Pt$_8$YSr$_3$ in Cm, No. 8, neutral $\mathrm{v_{Pt}}$ center (site 1 of 4), 36-atom supercell, elemental reference states by PBEsol => defect formation enthalpy ΔH$_f$ 2.3 eV
(100) Ca$_4$Sb$_2$N surface in I4/mmm, No. 139, t$_{film}$ = 7.1 Å by HSE06 (remark: doubtful: it includes the strain energy of another functional's geometry) => surface energy per unit area 0.8 J/m^2
(110) AgYLaMg surface in P4mm, No. 99, t$_{film}$ = 5.3 Å by MS-PBEl => electron work function 3.5 eV
Cu$_4$Te$_2$S in P2$_1$/m, No. 11, neutral $\mathrm{N_{i}}$ center, simulation box of 28 atoms by PBEsol => density of states within about 0.4 eV of the Fermi energy 0.450 states/eV per atom
AgCu2PS4 in Pmn21, Cd substituting for Ag, 1 in 4 by HSE06 (remark: doubtful) => theoretical maximum gap around the Fermi energy 0.989 eV
InAuNi$_4$ in F$\bar{4}$3m, No. 216, neutral $\mathrm{v_{Ni}}$ center, simulation box of 24 atoms by AM05 (remark: doubtful) => spin polarization P close to the Fermi level -11.20 %, total spin moment per cell 2.171 μB
(111) Mg$_8$SiSn$_3$ surface in Pm$\bar{3}$m, No. 221, t$_{film}$ = 11.5 Å by PBEsol => E$_{vac}$ − E$_{VBM}$ 3.4 eV
W3P2N in R32 by PET-MAD-S 1.6 (machine-learned potential) => volume per atom 13 Å³/atom
Ga$_4$TeS$_3$ in Cm, No. 8, 2D slab, 1L nanosheet by HSE06+D3 => theoretical minimum vertical band gap 2.313 eV
MnAu2Ga in Fm-3m, (110) surface, 6.7 Å film by r2SCAN => surface energy per unit area 0.8 J/m^2
Mo3Ag in Cmmm, neutral Ag-on-Mo antisite (8-fold site), 36-atom cell by SOGGA => density of states within about 0.4 eV of the Fermi energy 0.723 states/eV per atom
ZnSc$_6$Sb$_2$ in P$\bar{6}$2m, No. 189, neutral $\mathrm{v_{Sb}}$ center, 27-atom supercell, elemental reference states by PBEsol => defect formation enthalpy ΔH$_f$ 3.9 eV
pilsenite (Bi4Te3) in R-3m, Lu substituting for Bi (3-fold site), 1 in 16 by HSE06 => theoretical energy separation between the highest filled and lowest empty states 0.128 eV
SrO$_2$ in Pnma, No. 62 by r2SCAN => volume per atom 17 Å³/atom [experiment: SrO2 (I4/mmm): volume = 13.76 Å³/atom (diffraction)]
PbZnS$_2$ in P4/mmm, No. 123 by SevenNet-l3i5 (machine-learned potential) => mixing enthalpy with respect to Fm$\bar{3}$m PbS and Fm$\bar{3}$m ZnS 172.1 meV/atom
GaIn$_3$La$_3$ in P$\bar{1}$, No. 2, neutral $\mathrm{v_{Ga}}$ center, simulation box of 28 atoms by PBEsol => density of states within about 0.4 eV of the Fermi energy 0.998 states/eV per atom
rhombohedral AlF$_3$, $\mathrm{O_{F}}$ center, 1 out of 24 by r2SCAN => substitution energy E$_{sub}$ 3.8 eV
MnB$_4$ in Pnnm, No. 58 by PBEsol => volume per atom 7 Å³/atom [experiment: MnB4 (C2/m): volume = 7.33 Å³/atom (diffraction)]
(010) VTi$_2$Si$_2$Ge surface in Cmmm, No. 65, t$_{film}$ = 6.4 Å by PBEsol => magnetic moment 0.1 μ_B/atom
NiRhVTa$_5$ in Pmm2, No. 25 by LAK (remark: doubtful: it includes the strain energy of another functional's geometry) => E$_f$ -0.2 eV/atom
Co$_3$Ti, (0001) slab, thickness: approx. 8 Å by PBEsol => lattice parameter a 5.044 angstrom, ⟨d$_{NN}$⟩ 2.448 angstrom, out-of-plane distance between the outermost atoms 6.052 angstrom
Sn$_5$InAg$_3$Au$_3$Pd$_3$ in R3, No. 146 by PBEsol (remark: doubtful: the cell and its end members may not have kept one structure) => mixing enthalpy with respect to P3m1 PdAuAgSn$_2$ and P3m1 PdAuAgIn$_2$ -6.097 meV/atom
TiAl3-type InPd$_3$, $\mathrm{Lu_{Pd}}$ center (site 1 of 2), 4.17% Lu doping by r2SCAN => lattice parameter a 4.146 angstrom, cell parameter along the c axis 7.565 angstrom, mean dopant-site bond length (CN = 12) 2.881 angstrom, lattice volume change on a per-atom basis 1.684 %
Ta2BSe2 in R-3m, sheet, 1 layer by LDA (VWN) => density of states within about 0.2 eV of the Fermi energy 0.366 states/eV per atom